First-principles data

Calculations on UCuP2 [I4/mmm, no. 139] with r²SCAN yield a largest site-resolved magnetic moment of 2.08 μ_B, a magnetization of 0.39 T, a modulus of the electron spin polarization P(EF) of 74 % and a lowest energy among non-FM spin configurations, referenced to FM of 11 meV per magnetic atom. In experiments on it, the net moment is 0.245 μB/atom (by magnetic measurements, on a single crystal).